First-principles data

## Au5 Co1 Sn6 (No. 164)
PBE results
formation energy: -0.17 eV/atom

## BAl3As4 (Amm2), Imm2 order
PBEsol results
formation energy: -0.17 eV/atom

## Hg2 Mg2 S3 Se1 (No. 156)
PBEsol results
formation energy: -0.77 eV/atom

## ScTaCl8 (P2)
SevenNet-l3i5+D3(BJ) (machine-learned potential) results
formation energy: -1.72 eV/atom

## Ga3InAs4 (P-43m)
PBE+D3 results
formation energy: -0.32 eV/atom

## In1 N4 Sc3 (No. 12), C2/m order with 46% unlike pairs
PBE results
remark: doubtful: it includes the strain energy of another functional's geometry
formation energy: -1.31 eV/atom

## GaN (gallium(III) nitride) (No. 194)
PET-OMat-S (machine-learned potential) results
formation energy: 0.09 eV/atom
experimental value: GaN (P63mc): formation enthalpy = -160 kJ/mol (298 K, thermochemical tables)

## Au1 N1 Sc3 (No. 221)
revTPSS results
remark: doubtful: it includes the strain energy of another functional's geometry
formation energy: -1.13 eV/atom

## Nb1 P2 Ta1 (No. 187)
PBEsol results
formation energy: -1.05 eV/atom

## Re1 Ta2 W3 (No. 35)
MACE-MPA-0 (machine-learned potential) results
formation energy: -0.04 eV/atom

## Ge1 Si3 Ta2 Ti2 (No. 25)
PBE results
formation energy: -0.37 eV/atom

## C2 N3 Zr5 (No. 166)
PBEsol results
formation energy: -1.59 eV/atom

## cubic strontium difluoride (No. 225)
PBEsol results
remark: doubtful: it includes the strain energy of another functional's geometry
formation energy: -3.95 eV/atom
experimental value: formation enthalpy = -1216.3 kJ/mol (298 K)

## NbNi9In2 (P4/mmm)
PBE results
remark: doubtful: it includes the strain energy of another functional's geometry
formation energy: -0.16 eV/atom

## Hf1 Nb1 O4 (No. 65)
SevenNet-0 (machine-learned potential) results
formation energy: -2.96 eV/atom

## Cd2 S2 Se1 Zn1 (No. 156)
PET-OMat-S (machine-learned potential) results
formation energy: -0.64 eV/atom